Within r²SCAN, O<sub>6</sub>V<sub>2</sub>Zn [P-31m, No. 162] is found to have a computed smallest direct band-gap energy E<sub>g</sub>,dir of 1.82 eV. Measurements on O6V2Zn (C2/m) find a smallest direct gap of 2.6 eV (powder, diffuse reflectance).
Within HSE, BiClCu<sub>3</sub>O<sub>8</sub>Se<sub>2</sub> [Pmmn, No. 59] is found to have a computed smallest direct band-gap energy E<sub>g</sub>,dir of 3.38 eV and a computed SOC-corrected band gap of 3.25 eV.
Se<sub>3</sub>Sr<sub>2</sub> [C2/c, No. 15] was studied in r2SCAN+rVV10, where its computed smallest direct band-gap energy E<sub>g</sub>,dir equals 2.07 eV.
AgBiOF2 [Cmcm] was studied in r²SCAN, where its computed smallest direct band-gap energy E<sub>g</sub>,dir equals 1.85 eV and its computed SOC-corrected band gap equals 1.28 eV.
Al<sub>2</sub>B<sub>12</sub>H<sub>12</sub> [Fm-3, No. 202] was studied in HSE, where its computed smallest direct band-gap energy E<sub>g</sub>,dir equals 4.35 eV and its computed SOC-corrected band gap equals 4.12 eV.
Within HSE, Ba3PdTe2O9 [P-3m1] is found to have a computed smallest direct band-gap energy E<sub>g</sub>,dir of 0.65 eV.
AgInMg<sub>2</sub>Te<sub>4</sub> [I-42m, No. 121] was studied in GW (G0W0 from r2SCAN), where its computed smallest direct band-gap energy E<sub>g</sub>,dir equals 2.42 eV, its Z(VBM) equals 0.77, its Z factor at the conduction band edge equals 0.79, its computed SOC-corrected band gap equals 2.20 eV and its computed E<sub>g</sub>^dir (with SOC) equals 2.20 eV.
Within HSE, CsKSe [Pnma, No. 62] is found to have a computed smallest direct band-gap energy E<sub>g</sub>,dir of 3.19 eV and a computed SOC-corrected band gap of 3.12 eV.